DFT results

Calculations on cubic Ta$_{6}$GaPb (Pm-3, No. 200) (at the lattice parameters of V$_{6}$GaPb) with PBEsol yield a density of electronic states g(E) within roughly 0.2 eV on either side of the Fermi level of 1.121 states/eV per atom.
Calculations on Cu2SeTe (P-6m2) with LDA yield a volume of 17.9 A^3/atom.
Calculations on tetragonal Re$_{2}$AgZn (P4/mmm, No. 123) with PBE yield a volume of 15.3 A^3/atom.
Calculations on Pb5STe4 (I4/mmm) with GFN1-xTB (tight binding) yield an isotropic shear modulus μ (Hill approximation) of 43.32 GPa, an aggregate Young's modulus Y (VRH) of 112.5 GPa, an elastic tensor component C$_{11}$ of 140.3 GPa, an elastic tensor component C$_{12}$ of 118.6 GPa, an elastic tensor component C$_{13}$ of 3.75 GPa and an elastic tensor component C$_{33}$ of 306.8 GPa.
With GW (G₀W₀@PBEsol), we obtain for rock-salt PbTe (biaxially strained by -1% in the (001) plane) a theoretical E$_{g}$ of 1.01 eV. When unstrained PbTe (rock salt, Fm-3m) is measured, the band gap is 0.19 eV (4 K, earlier experiment).
Calculations on orthorhombic Cd$_{2}$HgS$_{3}$ (Imm2, No. 44) (biaxially strained by -0.75% in the (001) plane) with HSE06@PBE yield a theoretical direct band gap of 1.446 eV.
Calculations on hexagonal Co$_{2}$RhNiP$_{2}$ (P-62m, No. 189) (at 10 GPa) with vdW-DF-cx (remark: doubtful) yield a density of electronic states g(E) within roughly 0.4 eV on either side of the Fermi level of 0.783 states/eV per atom.
With PBE, we obtain for tetragonal GeBi$_{2}$Te$_{4}$ (I-4m2, No. 119) (remark: without LO-TO splitting) a top zone-centre optical mode of 99 1/cm. In the lab, GeBi2Te4 (R-3m) shows a highest zone-centre phonon of 159.8 cm⁻¹ (single crystal, 4 K, Raman scattering).